DFT results

Q: What does r²SCAN give for Mn5Ge (Cmmm)?
A: The shear modulus is 51 GPa and the Young's modulus is 123 GPa.

Q: What does r2SCAN, with independent particles give for GeSb3Se6 (R3)?
A: The film's extinction coefficient k at 248 nm is 2.37 and the film's refractive index n at 248 nm is 1.40.

Task: estimate the r²SCAN result for HfVAs (Pnma).
Answer: energy of formation -0.9 eV per atom

Q: What does r²SCAN give for Mg3HgTe4 (I-42m) (temperature: 300)?
A: The lattice thermal conductivity in its best direction at 300 K by the Boltzmann equation in r2SCAN is 2.21 W/(m K), the mean lattice thermal conductivity with one isotope of each element at 300 K by the Boltzmann equation in r2SCAN is 2.18 W/(m K), the share of the heat-carrying phonons' scattering that is by four-phonon collisions at 300 K by the Boltzmann equation in r2SCAN is 25.3 %, the free path beyond which half of the heat is carried at 300 K by the Boltzmann equation in r2SCAN is 70.4 nm, the lattice thermal conductivity along a at 300 K by the Boltzmann equation in r2SCAN is 2.21 W/(m K) and the lattice thermal conductivity along b at 300 K by the Boltzmann equation in r2SCAN is 2.21 W/(m K).

Task: estimate the DD-r2SCANH with spin-orbit coupling result for Mg2InPN4 (Pmn2_1).
Answer: theoretical band gap 4.0 eV

Q: What does Boltzmann equation in r2SCAN give for wurtzite ZnSe (temperature: 300, grain: 1)?
A: The mean lattice thermal conductivity at 300 K by the Boltzmann equation in r2SCAN is 16.89 W/(m K), the lattice thermal conductivity in its worst direction at 300 K by the Boltzmann equation in r2SCAN is 16.58 W/(m K), the ratio of the best direction's lattice thermal conductivity to the worst's at 300 K by the Boltzmann equation in r2SCAN is 1.06, the mean width of the phonons, as a share of their frequency, at 300 K by the Boltzmann equation in r2SCAN is 0.91 %, the share of the lattice thermal conductivity that is tunnelling between modes at 300 K by the Boltzmann equation in r2SCAN is 0.31 % and the mean lattice thermal conductivity in grains of 1 nm at 300 K by the Boltzmann equation in r2SCAN is 0.568 W/(m K).
As measured, ZnSe (F-43m) has a thermal conductivity of 18 W/(m K) (polycrystal, CVD).

Q: What does r²SCAN give for Hf2Se (P6_3/mmc)?
A: The bulk modulus is 124 GPa.

Q: What does r2SCAN+rVV10 give for Pr3GaO6 (Cmc2_1) (remark: 4f moments left out)?
A: The net moment is 0.0 μB per atom.

Q: What does r2SCANh give for Ag2CdGeS4 (Pmn21)?
A: The theoretical least direct gap is 1.74 eV, the theoretical band gap with spin-orbit coupling is 1.73 eV, the density is 4.78 g/cm³ and the energy above competing phases is -11 meV/atom.
As measured, it has a density of 4.8334 g/cm³ (orthorhombic, Pmn2_1, X-ray density). As measured, Ag2CdGeS4 (orthorhombic, Pna2_1, Pna21) has a band gap of 2.32 eV. As measured, Ag2CdGeS4 (Pna21) has a band gap of 2.32 eV (UV/vis/NIR diffuse reflectance).

Q: What does Boltzmann equation in r2SCAN+U give for GaMoO3 (C2/c)?
A: The share of the lattice thermal conductivity that is tunnelling between modes at 300 K by the Boltzmann equation in r2SCAN+U is 2.61 % and the mean width of the phonons, as a share of their frequency, at 300 K by the Boltzmann equation in r2SCAN+U is 1.07 %.

Q: What does r²SCAN give for Ce3GeO8 (I-42m)?
A: The electronic permittivity is 6.42, the lowest optical vibration at Γ is 96 cm⁻¹, the highest vibration at Γ, with the longitudinal shift is 697 cm⁻¹ and the mean frequency of the polar vibrations is 191 cm⁻¹.

Task: estimate the r2SCAN+rVV10 result for Na2PtC2 (P-3m1).
Answer: energy of formation -0.1 eV per atom